Q: What does HSE06+SOC give for mobile electrons in pseudocubic Si3P4 (space group P-43m)?
A: The thermoelectric power (TEP) at 300 K with doping of 1e+18 per cubic centimetre is -497 uV/K, the thermoelectric power (TEP) at 300 K with doping of 1e+19 per cubic centimetre is -301 uV/K, the thermoelectric power (TEP) at 300 K with doping of 1e+20 per cubic centimetre is -125 uV/K and the thermoelectric power (TEP) at 300 K with doping of 1e+21 per cubic centimetre is -37 uV/K.

Task: estimate the DFT-r2SCAN result for Ho(SeO3)Cl (space group Pnma).
Answer: hole polaron coupling constant (Froehlich alpha) 7.06 and average LO phonon energy 44 meV

Task: estimate the r2SCAN+rVV10 result for K2NbCl6 (space group P4/mnc).
Answer: mean K on-site force constant 19 N/m, mean Nb on-site force constant 257 N/m and mean Cl on-site force constant 74 N/m

Task: estimate the r2SCAN+U result for Sr2HfMoO6 (space group P2_1/c).
Answer: mean Sr on-site force constant 101 N/m, mean Hf on-site force constant 386 N/m, mean Mo on-site force constant 449 N/m and mean O on-site force constant 184 N/m

Task: estimate the r2SCAN+SOC result for mobile electrons in Zn(NH3)2Se4 (space group P2_1).
Answer: thermoelectric power (TEP) at 900 K with doping of 1e+18 per cubic centimetre -653 uV/K, thermoelectric power (TEP) at 900 K with doping of 1e+19 per cubic centimetre -463 uV/K, thermoelectric power (TEP) at 900 K with doping of 1e+20 per cubic centimetre -267 uV/K and thermoelectric power (TEP) at 900 K with doping of 1e+21 per cubic centimetre -102 uV/K

Q: What does r2SCAN+rVV10 give for Mg3CdSe4 (space group P-43m)?
A: The enthalpy of formation is -1.3 eV/atom.

Task: estimate the DFT-r2SCAN result for Sc2PdAl8 (space group P4/mmm).
Answer: electron-phonon coupling parameter λ_ep 0.25, percentage of the electron-phonon coupling constant λ from the three lowest branches 12 %, T_c 0.00 K, anisotropic T_c 0.00 K, electronic specific heat coefficient γ including electron-phonon enhancement 9.4 mJ/(K² mol of formula units) and D(E_F) including both spins 0.29 per eV per atom

Q: What does HSE06+SOC give for Cu4In3AlSe8 (space group P1)?
A: The undoped electrical conductivity over relaxation time along the best-conducting direction at 600 K is 0.00023 ×10¹⁸ per Ω m s, the undoped electrical conductivity over relaxation time along the best-conducting direction at 900 K is 0.012 ×10¹⁸ per Ω m s, the σ_2/τ (undoped, 600 K) is 0.00023 ×10¹⁸ per Ω m s, the σ_2/τ (undoped, 900 K) is 0.011 ×10¹⁸ per Ω m s, the σ_3/τ (undoped, 600 K) is 0.00021 ×10¹⁸ per Ω m s and the σ_3/τ (undoped, 900 K) is 0.011 ×10¹⁸ per Ω m s.

Q: What does r2SCAN+rVV10 give for pyrophyllite dehydroxylate (Al2Si4O11)?
A: The phonon contribution to the Helmholtz free energy (T = 50 K) is 102 meV per atom, the phonon contribution to the Helmholtz free energy (T = 100 K) is 101 meV per atom, the phonon contribution to the Helmholtz free energy (T = 200 K) is 96 meV per atom, the phonon contribution to the Helmholtz free energy (T = 298 K) is 85 meV per atom, the phonon contribution to the Helmholtz free energy (T = 600 K) is 23 meV per atom and the phonon contribution to the Helmholtz free energy (T = 1000 K) is -110 meV per atom.

Q: What does DFT-r2SCAN give for Mg2HgS3 (space group Fdd2) (remark: signs depend on the cell's orientation)?
A: The bare electronic contribution to r13 is -2.06 pm/V, the bare electronic contribution to r23 is 2.11 pm/V, the bare electronic contribution to r51 is -2.07 pm/V, the bare electronic contribution to r42 is 2.10 pm/V and the bare electronic contribution to r33 is -0.15 pm/V.

Q: What does DFT-r2SCAN give for BaZnSnF6 (space group P3)?
A: The position of the strongest infrared absorption band is 61 cm⁻¹, the integrated molar absorption coefficient of the strongest IR band is 763 km/mol, the total intensity of the IR-active modes is 2392 km/mol and the highest polar longitudinal optical phonon frequency is 471 cm⁻¹.

Task: estimate the DFT-r2SCAN result for HoBi2O4Cl (space group P4/mmm) (temperature: 600 K).
Answer: 50% thermal conductivity accumulation frequency at 100 nm grain size 71 cm⁻¹ and 90% thermal conductivity accumulation frequency at 100 nm grain size 345 cm⁻¹

Task: estimate the HSE06+SOC result for mobile electrons in SrCaP2 (space group P-62m).
Answer: maximum power factor divided by relaxation time at 300 K 35 ×10¹⁰ W/(m K² s), maximum power factor divided by relaxation time at 600 K 76 ×10¹⁰ W/(m K² s) and maximum power factor divided by relaxation time at 900 K 110 ×10¹⁰ W/(m K² s)

Task: estimate the r2SCAN+rVV10 result for InAsSe (space group Pnma) (temperature: 300 K).
Answer: 50% thermal conductivity accumulation frequency at 100 nm grain size 54 cm⁻¹ and 90% thermal conductivity accumulation frequency at 100 nm grain size 98 cm⁻¹

Q: What does r2SCAN+rVV10 give for CsCuS (space group Cmcm)?
A: The max. phonon frequency is 438 cm⁻¹, the maximum ω_LO(Γ) is 438 cm⁻¹, the arithmetic mean of the phonon frequencies is 140 cm⁻¹, the Debye temperature from the mean lattice vibrational frequency is 269 K, the largest gap in the phonon spectrum is 77 cm⁻¹ and the vibrational zero-point energy is 26.1 meV per atom.

In the lab, InGa2N3 (alloy, P63mc) shows an electronic permittivity of 5.48 (film, NIR-UV spectroscopic ellipsometry).
Task: estimate the DFT-r2SCAN result for InGa2N3 (space group Cmc2_1).
Answer: high-frequency dielectric constant 6.14, ionic permittivity 4.97, RI 2.48, Δn 0.030, normal-incidence reflectivity from ε_∞ 0.180 and electronic polarizability 11.4 Å³ per formula unit